vdW-DF-cx gives PdH (space group Fm-3m) a bulk modulus K of 197 GPa. In experiments on PdH (Fm-3m), the bulk modulus is 130 GPa (298 K, DAC XRD compression).
rev-vdW-DF2 gives cubic CeO₂ a bulk modulus K of 181 GPa. When it is measured, the bulk modulus is 220 GPa (powder, high-pressure synchrotron X-ray diffraction).
rVV10 predicts that inyoite (CaB₃O₃(OH)₅·4H₂O) has a bulk modulus K of 37 GPa.
r2SCAN, Reuss's bound at 300 K gives hcp Y (space group P6₃/mmc, no. 194) a bulk modulus K of 40 GPa. As measured, it has a bulk modulus of 40 GPa (hcp, equation of state fit).
HSEsol gives orthorhombic CsPbBr3 (space group Pnma) a bulk modulus K of 19 GPa. Measurements on it find a bulk modulus of 17.5 GPa (orthorhombic perovskite, 300 K, high-pressure synchrotron powder XRD).
LAK predicts that eulytite-type Bi₄Ge₃O₁₂ has a bulk modulus K of 60 GPa.
PBEsol, Reuss's bound at 300 K, on the crystal relaxed again in that gives YAl₂ (space group Fd3̄m, no. 227) a bulk modulus K of 81 GPa. In the lab, YAl2 (Fd-3m) shows a bulk modulus of 80 GPa.
HSEsol predicts that ε-FeSi (space group P2₁3, no. 198) has a bulk modulus K of 173 GPa. In the lab, it shows a bulk modulus of 173 GPa (B20, ultrasonic spectroscopy).
PET-OMat, Reuss's bound at 300 K, on a structure that the potential relaxed and DFT didn't predicts that gamma-Ge₃N₄ (space group Fd3̄m, no. 227) has a bulk modulus K of 197 GPa. Experiment gives it a bulk modulus of 295 GPa (powder, high-pressure equation of state).
BEEF-vdW, under hydrostatic pressure predicts that GdFeO3 (space group Pnma) has a bulk modulus K of 156 GPa. In experiments on GdFeO3 (Pnma), the bulk modulus is 182 GPa (GdFeO3-type perovskite, isothermal, from high-pressure compression).
OFR2 gives rock-salt YbSe (space group Fm3̄m, no. 225) a bulk modulus K of 58 GPa. When it is measured, the bulk modulus is 61 GPa.
DFT-LDA gives BaV₆O₁₁ (space group P6₃/mmc, no. 194) a bulk modulus K of 231 GPa.
SCAN predicts that alpha-Tl has a bulk modulus K of 33 GPa. In experiments on it, the bulk modulus is 35.4 GPa.
BEEF-vdW predicts that BaTiSi3O9 (space group P-6c2) has a bulk modulus K of 107 GPa. In the lab, BaTiSi3O9 (P-6c2) shows a bulk modulus of 117.9 GPa (benitoite, low-pressure hexagonal, single crystal, single-crystal X-ray diffraction compression).
MS2 predicts that Ba4Ru3O10 (space group Cmce) has a bulk modulus K of 107 GPa. When it is measured, the bulk modulus is 113.3 GPa (X-ray diffraction to 5.4 GPa).
r2SCAN+D4, Reuss's bound, as under hydrostatic pressure predicts that CsH₂PO₄ (space group P2₁/m, no. 11) has a bulk modulus K of 23 GPa.
DFT-LDA gives perovskite EuMnO₃ a bulk modulus K of 187 GPa. In experiments on it, the bulk modulus is 185 GPa (orthorhombic, 298 K, Birch-Murnaghan fit, K0' free, high-pressure synchrotron XRD).
BLYP gives zinc-blende AlSb a bulk modulus K of 42 GPa. Experimentally, AlSb (F-43m) has a bulk modulus of 58.2 GPa.
BLYP, Reuss's bound, as under hydrostatic pressure predicts that Cs2W3O9(TeO3) (space group P63) has a bulk modulus K of 32 GPa.
PBE+D3 gives andradite garnet Ca₃Fe₂Si₃O₁₂ a bulk modulus K of 142 GPa. As measured, Ca3Fe2Si3O12 (Ia-3d) has a bulk modulus of 157 GPa (andradite, garnet, single crystal, 298 K, adiabatic, 96 mol% andradite).
AM05 gives α-WC a bulk modulus K of 415 GPa. Measurements on it find a bulk modulus of 384 GPa (WC type).
r2SCAN+rVV10 gives hcp Tc (space group P63/mmc) a bulk modulus K of 327 GPa. Experimentally, it has a bulk modulus of 288 GPa (X-ray diffraction in a diamond anvil cell to 67 GPa).
PBE+D3 predicts that YbAs (space group Fm-3m) has a bulk modulus K of 64 GPa. When it is measured, the bulk modulus is 85 GPa (295 K, synchrotron powder X-ray diffraction under pressure).
r2SCAN+D3 gives rock-salt YS (space group Fm-3m) a bulk modulus K of 104 GPa. In experiments on YS (Fm-3m), the bulk modulus is 93 GPa (powder, high-pressure energy-dispersive XRD).